{"formula": "SrMgHg2In2", "sg": "P-3m1", "xc": "WC", "volume per atom [Å³/atom]": 25.5}
{"formula": "Cd8S6TeSe", "sg": "Pm", "xc": "Stillinger-Weber (force field)", "volume per atom [Å³/atom]": 26.2}
{"formula": "CuCo9WTa", "sg": "R3m", "xc": "SevenNet-0 (machine-learned potential)", "volume per atom [Å³/atom]": 11.9}
{"formula": "ZrV2Se4Te2", "sg": "P3m1", "case": "spins ferromagnetic", "xc": "rev-vdW-DF2", "volume per atom [Å³/atom]": 23.1}
{"formula": "SnPb4S3Se2", "sg": "I4/mmm", "xc": "rSCAN", "volume per atom [Å³/atom]": 27.2}
{"formula": "OCl2", "sg": "I41/amd", "case": "at a pressure of 2 GPa", "xc": "PET-OMAD-S+D3(BJ) (machine-learned potential)", "volume per atom [Å³/atom]": 17.4}
{"formula": "NiFe4Ti5", "sg": "P4/mmm", "xc": "HSEsol", "volume per atom [Å³/atom]": 12.4}
{"formula": "orthorhombic indium(III) tungstate", "case": "(001)-plane biaxial strain: +1.5%", "measured": "unstrained In2W3O12 (Pbcn): volume = 18.38 Å³/atom (diffraction)", "xc": "PET-OMAD-S (machine-learned potential)", "volume per atom [Å³/atom]": 19.4}